{"formula": "α-Li3N", "case": "(10-10) face, 9.4 Å film", "xc": "PBEsol", "calculated bandgap energy [eV]": 0.92, "measured": "bulk Li3N (hexagonal alpha-Li3N, P6/mmm): band gap = 2.18 eV (single crystal, optical measurement)"}